Task: estimate the DFT (PBE) result for Mg2TiSiO6 (R3, No. 146) (-3% axial strain in the [1-100] direction).
Answer: volume 9.6 Å³/atom

When CoGa (Pm-3m) is measured, the volume is 11.98 Å³/atom (diffraction).
Task: estimate the DFT (r2SCAN) result for B2 CoGa.
Answer: volume 11.5 Å³/atom

In experiments on PbTiO3 (P4mm), the volume is 12.63 Å³/atom (diffraction).
Q: What does PET-OMAD-S (machine-learned potential) give for cubic perovskite PbTiO3?
A: The volume is 12.0 Å³/atom.

Q: What does PBE+D3(BJ) give for Sn4Se5Te3 (P3m1)?
A: The volume is 26.6 Å³/atom.

Q: What does DFT (PBEsol) give for ScInO3 (R3c, No. 161) (+1% (10-10) biaxial strain)?
A: The volume is 12.3 Å³/atom.

Task: estimate the PBE+D3(BJ) result for MgSn3Cd2O6 (P4mm, No. 99).
Answer: volume 16.3 Å³/atom

Q: What does DFT (PBEsol) give for Ba3ZrSn2O9 (P-3m1)?
A: The volume is 14.3 Å³/atom.

Task: estimate the vdW-DF-cx result for AuSbSn2 (P-3m1, No. 164).
Answer: volume 26.8 Å³/atom

Task: estimate the DFT (r2SCAN) result for Cu3VSeS3 (R3m) (+1.5% biaxial strain in the (0001) plane).
Answer: volume 20.3 Å³/atom

Q: What does DFT (PBE) give for LaPdRuSn2 (I-4m2, No. 119) (+1.6% axial strain in the [001] direction)?
A: The volume is 22.9 Å³/atom.

Task: estimate the PET-OMAD-S (machine-learned potential) result for GaBAsSb (R3m, No. 160) (under 5 GPa pressure).
Answer: volume 18.3 Å³/atom

Q: What does CHGNet 0.3.0 (machine-learned potential) give for NbWTi2O8 (Immm, No. 71) (+3% axial strain in the [100] direction)?
A: The volume is 11.6 Å³/atom.

Task: estimate the SevenNet-0 (machine-learned potential) result for ordered MgZr0.5Ti0.5O3 (P4mm, No. 99).
Answer: volume 14.0 Å³/atom

Task: estimate the DFT (PBEsol) result for Cd3SeTe2 (Imm2) (-0.75% biaxial strain in the (010) plane).
Answer: volume 31.6 Å³/atom

Measurements on ScAlO3 (Pnma) find a volume of 9.30 Å³/atom (diffraction).
Task: estimate the DFT (PBEsol) result for ScAlO3 (Cm).
Answer: volume 10.7 Å³/atom

Task: estimate the GFN1-xTB (tight binding) result for NbMo2WSe8 (Pmm2, No. 25) (+0.75% (010) biaxial strain).
Answer: volume 19.2 Å³/atom

Q: What does GFN1-xTB (tight binding) give for ordered Ga0.5Al0.5P (P3m1, No. 156)?
A: The volume is 21.9 Å³/atom.

As measured, unstrained BaTiO3 (P4mm) has a volume of 12.86 Å³/atom (diffraction).
Q: What does rigid-ion Morse (force field) give for tetragonal BaTiO3 (P4mm) (+1.2% uniaxial strain along [110])?
A: The volume is 12.9 Å³/atom.

Task: estimate the SevenNet-l3i5 (machine-learned potential) result for LiNbSO (Imm2, No. 44).
Answer: volume 16.1 Å³/atom

Task: estimate the DFT (PBE) result for Ti6AlSiC4 (P-6m2, No. 187) (-3% axial strain in the [11-20] direction).
Answer: volume 12.2 Å³/atom

Measurements on unstrained Ru7B3 (P63mc) find a volume of 11.37 Å³/atom (diffraction).
Task: estimate the DFT (PBEsol) result for Ru7B3 (P63mc, No. 186) (-1% (10-10) biaxial strain).
Answer: volume 11.1 Å³/atom

Q: What does PET-MAD-S 1.6 (machine-learned potential) give for Cu5ZnP2BiAs (Amm2, No. 38)?
A: The volume is 16.1 Å³/atom.

Task: estimate the DFT (LDA) result for LiRuSc2 (Fm-3m, No. 225).
Answer: volume 16.2 Å³/atom

Task: estimate the MACE-MPA-0 (machine-learned potential) result for NaAuO (Cmme, No. 67).
Answer: volume 19.3 Å³/atom

Task: estimate the DFT (PBEsol) result for ordered Cd0.5Zn0.5S (P3m1, No. 156).
Answer: volume 21.9 Å³/atom

Task: estimate the DFT (PBEsol) result for Mn2Cu3 (C2/m, No. 12).
Answer: volume 11.9 Å³/atom

Q: What does PET-OMat-S (machine-learned potential) give for IrCo (R-3m, No. 166) (-1.6% (0001) biaxial strain)?
A: The volume is 12.6 Å³/atom.

Q: What does DFT (PBEsol) give for ordered Ta0.6Nb0.4C (R-3m, No. 166) (+2% axial strain in the [11-20] direction)?
A: The volume is 11.1 Å³/atom.

Task: estimate the DFT (r2SCAN) result for Zr2N2O (P21/m, No. 11) (relaxed from P-1).
Answer: volume 12.8 Å³/atom

Task: estimate the CHGNet 0.3.0 (machine-learned potential) result for HgZnSSe (R3m) (+2% biaxial strain in the (0001) plane).
Answer: volume 25.3 Å³/atom

Measurements on ZrCo6Ge6 (P6/mmm) find a volume of 13.32 Å³/atom (diffraction).
Task: estimate the DFT (PBE) result for ZrCo6Ge6 (P6/mmm).
Answer: volume 13.3 Å³/atom

Q: What does SevenNet-l3i5 (machine-learned potential) give for CuCo2Ni (I4/mmm, No. 139)?
A: The volume is 11.1 Å³/atom.